{"compound": "AgCu2Pd4H3", "space_group": "I4mm, No. 107", "method": "r2SCAN+rVV10", "V/N [Å^3/atom]": 10.8}
{"compound": "W6ZrLi8N12", "space_group": "C2/m, No. 12", "method": "r2SCAN meta-GGA", "V/N [Å^3/atom]": 9.2}
{"compound": "AgBSe2", "space_group": "Pna21, No. 33", "method": "r2SCAN meta-GGA", "V/N [Å^3/atom]": 19.4}
{"compound": "KAg2PS4", "space_group": "I-42m", "method": "revTPSS", "V/N [Å^3/atom]": 22.6, "experiment": "volume 22.56 Å³/atom (diffraction)"}
{"compound": "Be2LiNa3F8", "space_group": "C2/c, No. 15", "method": "DFT (PBEsol)", "V/N [Å^3/atom]": 11.0}
{"compound": "Al2Ga10ZnAs2Se13", "space_group": "Cm, No. 8", "method": "r2SCAN+rVV10", "V/N [Å^3/atom]": 24.1}
{"compound": "TaTiO4", "space_group": "Cmmm, No. 65", "method": "r2SCAN meta-GGA", "V/N [Å^3/atom]": 11.3}
{"compound": "Mg3K2Te4", "space_group": "Cm, No. 8", "method": "r2SCAN+rVV10", "V/N [Å^3/atom]": 35.0}
{"compound": "Pd2GeP2Se", "space_group": "P-1, No. 2", "method": "r2SCAN+rVV10", "V/N [Å^3/atom]": 18.3}
{"compound": "Pt3V", "space_group": "P63/mmc, No. 194", "method": "r2SCAN meta-GGA", "V/N [Å^3/atom]": 14.8, "experiment": "Pt3V (Pm-3m): volume 14.49 Å³/atom (diffraction)"}
{"compound": "BiNi2Zr2KSb2", "space_group": "P3m1, No. 156", "method": "r2SCAN meta-GGA", "V/N [Å^3/atom]": 24.7}
{"compound": "BiRbO3", "space_group": "R-3, No. 148", "method": "r2SCAN meta-GGA", "V/N [Å^3/atom]": 18.4}